[PBE0@PBE] BiSbSe3, neutral V_Se (next to 3 Bi and 3 Sb) in a sheet, 35-atom cell: calculated largest spacing between adjacent energy levels near the Fermi level = 1.770 eV, calculated HOMO-LUMO gap = 1.770 eV
[LDA] ordered In0.5Al0.5N [Pmn21], neutral In_i, 32-atom cell: calculated largest spacing between adjacent energy levels near the Fermi level = 0.832 eV, calculated HOMO-LUMO gap = 0.000 eV [measured: In0.5Al0.5N (alloy, wurtzite, P63mc): optical gap 2.56 eV (film, sputtered on sapphire, degenerate n-type 10^20-10^21 cm-3, Burstein-Moss shifted)]
[r²SCAN] bütschliite K2CaC2O6: calculated largest spacing between adjacent energy levels near the Fermi level = 5.122 eV, calculated HOMO-LUMO gap = 5.122 eV
[HSE06] KNbO3 (potassium niobate) [P4mm], neutral V_K, 30-atom cell: calculated largest spacing between adjacent energy levels near the Fermi level = 2.310 eV, calculated HOMO-LUMO gap = 0.000 eV, M_tot per cell = 1 Bohr magnetons, maximum site-projected spin moment = 0.159 Bohr magnetons
[PBE0@PBE] zinc-blende InP [F-43m]: calculated largest spacing between adjacent energy levels near the Fermi level = 1.992 eV, calculated HOMO-LUMO gap = 1.992 eV [measured: band gap 1.41 eV]
[LDA] Al6PAs5 [P3m1], neutral As vacancy (site 1 of 5), 36-atom cell: calculated largest spacing between adjacent energy levels near the Fermi level = 0.642 eV, calculated HOMO-LUMO gap = 0.000 eV
[PBE+D3(BJ)] SbBr3 [R-3], Pb substituting for Sb, 1 in 8: calculated largest spacing between adjacent energy levels near the Fermi level = 2.343 eV, calculated HOMO-LUMO gap = 0.000 eV
[HSE06@PBE] HfZrGe2O8 [I-4], neutral Zr_Ge (site 2 of 2), 24-atom cell: calculated largest spacing between adjacent energy levels near the Fermi level = 5.934 eV, calculated HOMO-LUMO gap = 5.934 eV
[HSE06] GeSb2Se2Te2 [R3m], neutral V_Te (3-fold site), 28-atom cell: calculated largest spacing between adjacent energy levels near the Fermi level = 0.415 eV, calculated HOMO-LUMO gap = 0.415 eV
[r2SCAN+rVV10] ordered Sn0.5Ge0.5O2 [Cmmm], Sb_Ge, 1 in 4: calculated largest spacing between adjacent energy levels near the Fermi level = 1.236 eV, calculated HOMO-LUMO gap = 0.000 eV
[r²SCAN] Pb4SnS5 (lead tin sulfide) [Immm], Li_Pb (site 2 of 2), 12.5% Li: calculated largest spacing between adjacent energy levels near the Fermi level = 0.361 eV, calculated HOMO-LUMO gap = 0.000 eV [measured: undoped Pb0.8Sn0.2S (alloy, Pnma): band gap 1.22 eV (295 K, diffuse reflectance)]
[LDA] Zn6Se3TeS2 [P2], N_Se (site 1 of 2), 1 in 6: calculated largest spacing between adjacent energy levels near the Fermi level = 0.309 eV, calculated HOMO-LUMO gap = 0.000 eV